r2SCAN+rVV10 predicts that Al6Ni2Au3PtZr4Hf2 in No. 8 has a volume per atom of 17.3 Å³ per atom. r²SCAN predicts that Sn3NiIr7Ge in No. 8 has a volume per atom of 15.4 Å³ per atom. GGA-PBEsol gives CaSr4Te5 in No. 139 a volume per atom of 35.1 Å³ per atom. GGA-PBEsol predicts that CdPb5S6 in No. 12 has a volume per atom of 24.7 Å³ per atom. EAM (force field) gives PdAu4Ag4 in I4/mmm a volume per atom of 16.6 Å³ per atom. r²SCAN predicts that ZnInLaSe3 in No. 11 has a volume per atom of 30.6 Å³ per atom. r²SCAN predicts that FrHO in No. 36 has a volume per atom of 20.0 Å³ per atom. MACE-MPA-0 (machine-learned potential) gives InPt2Ba in No. 194 a volume per atom of 26.3 Å³ per atom. GGA-PBEsol predicts that orthorhombic PbCsCl3 in No. 62 has a volume per atom of 32.3 Å³ per atom. In experiments on PbCsCl3 (Pm-3m), the volume is 35.22 Å³/atom (diffraction). PET-OMAD-S (machine-learned potential) gives Cu2Rh2Ir3 in No. 44 a volume per atom of 13.2 Å³ per atom. r²SCAN gives TiPt3NiSi3 in No. 35 a volume per atom of 13.9 Å³ per atom. GFN1-xTB (tight binding) gives Al6SbPAs4 in Cm a volume per atom of 22.1 Å³ per atom.